cubic BaSrUCoO6 (F-43m) was studied in PBEsol+U (remark: doubtful), where its theoretical energy gap equals 0.00 eV. Within HSE06 hybrid DFT, the (010) surface plane of monoclinic InGa4AlSb6 (Cm) (6.5 Å film) is found to have a theoretical energy gap of 1.16 eV. orthorhombic CaPtAuAl2 (Fmm2) was studied in HSE12s+SOC, where its theoretical energy gap equals 0.00 eV. TaTe2 (R3m) was studied in DFT-LDA, where its theoretical energy gap equals 0.00 eV. Measurements on TaTe2 (C2/m) find a band gap of 0 eV (metallic, no gap). The (010) surface plane of orthorhombic BaAg2VS4 (I222) (10.5 Å film) was studied in DFT (PBEsol), where its theoretical energy gap equals 0.00 eV. Within r2SCAN meta-GGA, the (010) surface of Au4ZnGe (Fddd) (11.3 Å film) is found to have a theoretical energy gap of 0.00 eV. orthorhombic Ca3Zn11 (Immm) was studied in r2SCAN meta-GGA, where its theoretical energy gap equals 0.00 eV. The (010) surface plane of monoclinic ordered Mg0.5Hg0.5S (Cm) (8.2 Å film) was studied in HSE06 hybrid DFT, where its theoretical energy gap equals 2.76 eV. Within r2SCAN+rVV10, Mo2Se3Te (Pm) is found to have a theoretical energy gap of 0.00 eV. When Mo2Se3Te (alloy, P63/mmc) is measured, the optical gap is 1.42 eV (1 layer, photoluminescence peak). The (001) surface plane of orthorhombic MgScPt (Pnma) (12.4 Å film) was studied in HISS, where its theoretical energy gap equals 0.00 eV. Within HSE06 hybrid DFT, tetragonal Sc4AsP2Se (P4/mmm) is found to have a theoretical energy gap of 0.00 eV. The (010) surface plane of monoclinic RuBiSb (P21/c) (13.6 Å film) was studied in SCAN+rVV10 (remark: doubtful: the gap is so narrow that the bands may be crossed or inverted), where its theoretical energy gap equals 0.03 eV. Within HISS, rhombohedral ZnSe (R3m) is found to have a theoretical energy gap of 2.80 eV. In the lab, ZnSe (F-43m) shows a band gap of 2.7 eV (p-type). Within BLYP, the (11-20) surface plane of rhombohedral MgCN2 (R-3m) (8.2 Å film) is found to have a theoretical energy gap of 3.40 eV. Within DFT (PBEsol), a thin film exposing the (11-20) face of LaHg2 (about 8 Å thick) is found to have a theoretical energy gap of 0.00 eV. The (100) surface of GaAlN2 (Pna21) (8.2 Å film) was studied in HSE06 hybrid DFT, where its theoretical energy gap equals 3.37 eV. Within DFT (PBEsol), the (010) surface of GeSiO4 (Cmmm) (6.1 Å film) is found to have a theoretical energy gap of 2.50 eV. The (001) surface plane of monoclinic Cs2PuO2Cl4 (C2/m) (5.9 Å film) was studied in HSEsol, where its theoretical energy gap equals 2.90 eV. Within r2SCAN meta-GGA, monoclinic Ba3SrCa2Pd3Ag3 (C2) is found to have a theoretical energy gap of 0.00 eV. Within DFT (PBEsol), the (311) surface plane of fluorite-type PtAl2 (Fm-3m) (3.6 Å film) is found to have a theoretical energy gap of 0.00 eV. Experimentally, bulk PtAl2 (Fm-3m) has a band gap of 0 eV (a metal, no gap). Within PBEsol+DMFT, FeCo5Pd (R3m) is found to have a theoretical energy gap of 0.00 eV. Within HSE12s, tetragonal Sr4Ti2MoRuO12 (I4/mmm) is found to have a theoretical energy gap of 1.42 eV. Within HSE06 hybrid DFT, orthorhombic Pb2SnSSe2 (Imm2) is found to have a theoretical energy gap of 0.33 eV. Within HSE06 hybrid DFT, the (110) surface plane of tetragonal Ru2AlSi (P4/mmm) (6.2 Å film) is found to have a theoretical energy gap of 0.00 eV. Within HSE06 hybrid DFT, the (100) surface plane of tetragonal In2Ga2BAs5 (I-4m2) (4.0 Å film) is found to have a theoretical energy gap of 1.25 eV. NbSn2S6 (C2/m) was studied in r2SCAN-L, where its theoretical energy gap equals 0.00 eV. Within HSE06 hybrid DFT, the (001) surface plane of tetragonal NiCu8 (I4/mmm) (3.6 Å film) is found to have a theoretical energy gap of 0.00 eV. The (010) surface plane of orthorhombic PbSnS2 (Pmmn) (5.8 Å film) was studied in HSE06 hybrid DFT, where its theoretical energy gap equals 1.92 eV. In experiments on bulk PbSnS2 (Pnma), the optical gap is 1.05 eV. Within r2SCAN meta-GGA, the (0001) surface plane of hexagonal Hf3ZrIn3 (P63/m) (5.0 Å film) is found to have a theoretical energy gap of 0.00 eV. tetragonal Nb5In (P4/mmm) was studied in HSE06 hybrid DFT, where its theoretical energy gap equals 0.00 eV. monoclinic ordered Ag2HgSi0.5Ge0.5S4 (Pm) was studied in HSE12s, where its theoretical energy gap equals 1.70 eV. Within r2SCAN+SOC, monoclinic NiWO4 (P21/c) (remark: doubtful: the gap is so narrow that the bands may be crossed or inverted) is found to have a theoretical energy gap of 0.05 eV. Experiment gives NiWO4 (P2/c) an optical gap of 3.0 eV (from a Tauc plot that assumes an indirect gap, at room temperature, by optical absorption, on a platelet of compacted powder).